{"compound": "BaCaSi4", "space_group": "C2221", "system": "+2.25% biaxial strain in the (010) plane", "method": "vdW-DF2", "calculated E_gap [eV]": 0.00}
{"compound": "In4SbAlN6", "space_group": "P3m1", "method": "r2SCAN meta-GGA", "density of states within about 0.4 eV of the Fermi energy [states/eV per atom]": 0.132}
{"compound": "BaSrZrTiO₆", "space_group": "Pmm2", "system": "+4.5% biaxial strain parallel to (001), zero out-of-plane strain", "method": "rSCAN", "conduction-band effective mass [m0]": 0.92}
{"compound": "ordered Cd₀.₅Hg₀.₅Te", "space_group": "P3m1", "method": "WC", "calculated E_gap [eV]": 0.00}
{"compound": "indium monoselenide", "system": "2D form", "method": "RPBE", "lowest optical phonon frequency at Γ (imaginary shown as negative) [cm-1]": 36.84}
{"compound": "Ag₃Bi", "space_group": "Pm3̄m", "method": "rSCAN", "density of states within about 0.2 eV of the Fermi energy [states/eV per atom]": 0.280, "mean Fermi speed [10⁵ m/s]": 11.35}
{"compound": "Bi₂Te₂Se", "system": "2D form, biaxial in-plane strain ε = +1%", "method": "PET-OMat-S+D3(BJ) (machine-learned potential)", "energy difference ΔE with respect to the unstrained lattice [meV atom⁻¹]": 1.358, "average in-plane stress (tensile positive) [N/m]": 0.678}
{"compound": "YLuO₃", "space_group": "P3m1", "system": "under biaxial strain of -2% in the (112̄0) plane", "method": "HSE06@PBE", "calculated direct gap E_g,dir [eV]": 6.055}
{"compound": "B₄NP₂As", "space_group": "Amm2", "system": "at a pressure of 12 GPa", "method": "r2SCAN meta-GGA", "volume per atom [Å^3/atom]": 10.1}
{"compound": "hexagonal-diamond germanium", "space_group": "P6₃/mmc", "method": "DFT (PBE)", "bulk modulus [GPa]": 60, "measured": "Ge (Fd-3m): bulk modulus = 76 GPa (isotropic aggregate from single-crystal data)"}
{"compound": "Pb2HfZrO6", "space_group": "P4/mmm", "system": "on the lattice of Pb2HfTiO6", "method": "DFT (PBE)", "hole eff. mass (directional harmonic avg.) [m0]": 0.439}
{"compound": "Sc₃BSn", "space_group": "Pm3̄m", "system": "with the lattice vectors of Sc₃BPb", "method": "DFT (PBE)", "longitudinal wave velocity of the polycrystalline aggregate [km s⁻¹]": 6.223, "S-wave velocity of the polycrystalline material [km s⁻¹]": 3.934, "elastic Debye temperature θ_D [K]": 470.2}
{"compound": "Cd₃In₂O₆", "space_group": "R3m", "method": "SevenNet-0 (machine-learned potential)", "ΔH_f [eV/atom]": -1.27}
{"compound": "Ca₄BiI₅", "space_group": "I4/mmm", "method": "PBE+D3(BJ)", "volume per atom [Å^3/atom]": 40.8}
{"compound": "CsKMoF₆", "space_group": "F4̄3m", "method": "PET-OMat-S (machine-learned potential)", "remark": "without LO-TO splitting", "top zone-centre optical mode [cm-1]": 559}
{"compound": "Be₂Mn", "space_group": "P6₃/mmc", "system": "+1.6% biaxial strain parallel to (0001), zero out-of-plane strain", "method": "DFT (PBEsol)", "density of states within about 0.4 eV of the Fermi energy [states/eV per atom]": 0.660, "energy difference ΔE with respect to the unstrained lattice [meV atom⁻¹]": 6.147, "mean in-plane stress σ_∥ (positive = tensile) [GPa]": 7.565}
{"compound": "GaAl₅N₃As₃", "space_group": "P3m1", "method": "MACE-MPA-0 (machine-learned potential)", "bulk modulus [GPa]": 106}
{"compound": "ordered PbS₀.₅Se₀.₅", "space_group": "R3̄m", "system": "under biaxial strain of +2.4% in the (101̄0) plane", "method": "DFT (PBE)", "energy difference ΔE with respect to the unstrained lattice [meV atom⁻¹]": 8.256, "mean in-plane stress σ_∥ (positive = tensile) [GPa]": 1.890}
{"compound": "ZrTiVN₃", "space_group": "P3m1", "method": "rSCAN", "density of states within about 0.2 eV of the Fermi energy [states/eV per atom]": 0.483}
{"compound": "gallium phosphide", "method": "PBE+D3", "volume per atom [Å^3/atom]": 20.6, "measured": "volume = 20.24 Å³/atom (diffraction)"}
{"compound": "ordered Cd₀.₂₅Zn₀.₇₅Te", "space_group": "P3m1", "system": "+1% strain applied along the [0001] axis", "method": "DFT (PBE)", "average lateral strain [%]": -0.231}
{"compound": "HfZrN", "space_group": "Cmmm", "method": "DFT (PBE)", "longest Zr–neighbour distance in the first coordination sphere [Å]": 2.274}
{"compound": "β-gallium selenide", "space_group": "P6₃/mmc", "system": "under biaxial strain of -2.25% in the (0001) plane", "method": "r2SCAN+D3(BJ)", "energy difference ΔE with respect to the unstrained lattice [meV atom⁻¹]": 10.99, "mean in-plane stress σ_∥ (positive = tensile) [GPa]": -3.133}
{"compound": "Sn₂WSiO₈", "space_group": "R3m", "system": "at a pressure of 1 GPa", "method": "r2SCAN meta-GGA", "hole eff. mass (directional harmonic avg.) [m0]": 3.139}
{"compound": "ordered Mg₀.₂Zn₀.₈O", "space_group": "P3m1", "system": "+3% strain applied along the [11̄00] axis", "method": "DFT (PBEsol)", "volume per atom [Å^3/atom]": 11.9}
{"compound": "molybdenum trioxide", "system": "2D form, biaxial in-plane strain ε = +0.8%", "method": "DFT (PBE)", "E_vac − E_CBM [eV]": 6.50}
{"compound": "GePb₂C₃", "space_group": "C2/m", "method": "DFT (PBEsol)", "mean distance between the Pb site and its first-shell neighbors [Å]": 2.586}
{"compound": "BaPbZr2O6", "space_group": "P4/mmm", "method": "DFT (PBEsol)", "remark": "doubtful", "hole eff. mass (directional harmonic avg.) [m0]": 1.488}
{"compound": "PtCu5", "space_group": "P4/mmm", "system": "on the lattice of NiCu5", "method": "DFT (PBE)", "density of states within about 0.2 eV of the Fermi energy [states/eV per atom]": 0.385}
{"compound": "WSSe", "space_group": "P6̄m2", "system": "under biaxial strain of -2% in the (0001) plane", "method": "GFN1-xTB (tight binding)", "conduction-band effective mass [m0]": 0.56}
{"compound": "α-quartz silica", "space_group": "P3₁21", "system": "at a pressure of 10 GPa", "method": "DFT (PBEsol)", "calculated E_gap [eV]": 6.23, "measured": "SiO2 (quartz, P3121) at ambient pressure: band gap = 9.0 eV (approximate)"}
{"compound": "ScAgCl4", "space_group": "P2/m", "method": "AM05", "calculated E_gap [eV]": 1.74}